* SnCdSeTe (P6_3mc): evGW0@r²SCAN calculated direct gap Eg,dir 1.012 eV
* AsCl2Br (P1), at 8 GPa: LDA calculated direct gap Eg,dir 1.022 eV
* Be3ZnSe4 (P-43m), under 2.5 GPa: vdW-DF3-opt1 calculated direct gap Eg,dir 2.617 eV
* Sn2O3 (R-3): ωB97X calculated direct gap Eg,dir 7.803 eV
* KInC2O6 (R-3): r²SCAN calculated direct gap Eg,dir 4.789 eV
* Ba6Se3TeS2 (C2/m): LDA calculated direct gap Eg,dir 1.727 eV
* wurtzite ZnTe (P63mc), +1.5% uniaxial strain along [11-20]: GLLB-SC calculated direct gap Eg,dir 1.909 eV; vs measured: ZnTe (P63mc): band gap = 2.3 eV (nanostructure, micro-photoluminescence of single nanowires at room temperature)
* double perovskite LiLa2NbO6, under biaxial strain of +1% in the (001) plane: mTASK calculated direct gap Eg,dir 4.716 eV
* In2Si2S3O3 (P1), ε_[001] = +1%, uniaxial: B3PW91 calculated direct gap Eg,dir 3.265 eV
* SrNbNO2 (Ima2): sX-LDA calculated direct gap Eg,dir 1.088 eV; vs measured: SrNbNO2 (alloy, I4/mcm): band gap = 1.9 eV (optical absorption edge)
* RbIO3 (R3m): evGW0@r²SCAN calculated direct gap Eg,dir 5.106 eV; vs measured: optical gap = 4.0 eV (at an unstated temperature)
* AgAuI2 (P6_3/mmc): MS2 calculated direct gap Eg,dir 1.322 eV
* Ti4PdPt3Ge4 (P-43m): OFR2 calculated direct gap Eg,dir 1.014 eV
* Sr2Ca4TeSe5 (C2), +2.25% shear strain between [100] and [010]: GGA-PBEsol calculated direct gap Eg,dir 2.336 eV
* fergusonite LuNbO4 (C2/c), +1% biaxial strain in the (001) plane: PBEsol0+SOC calculated direct gap Eg,dir 6.154 eV, strain energy 1.743 meV per atom, avg. in-plane stress (+ = tension) 2.364 GPa
* SrGaH5 (P2_1): HSE calculated direct gap Eg,dir 4.251 eV
* ordered SrZr0.5Ti0.5O3 (C2/m), +1.6% (001) biaxial strain, out-of-plane dimension fixed: LDA+U calculated direct gap Eg,dir 2.752 eV
* AuAlO2 (Pna2_1): GGA-PBEsol calculated direct gap Eg,dir 0.803 eV
* Pb3HgTe4 (R3m): LDA calculated direct gap Eg,dir 0.826 eV
* ordered In0.6Ga0.2Al0.2N (R3m), under biaxial strain of -1.5% in the (10-10) plane: GW (G₀W₀@HSE06) calculated direct gap Eg,dir 1.318 eV
* ordered Mg0.25Cd0.25Zn0.5Se (I-42m): HSE calculated direct gap Eg,dir 2.387 eV
* In3Al3NP5 (P3m1), ε_[1-100] = +1%, uniaxial: r²SCANh (remark: doubtful) calculated direct gap Eg,dir 0.360 eV
* NaRa2O6Br (Fm-3m): r²SCAN+D3(BJ) calculated direct gap Eg,dir 1.385 eV
* BaCa2S3 (P-3m1): PBE0 calculated direct gap Eg,dir 4.339 eV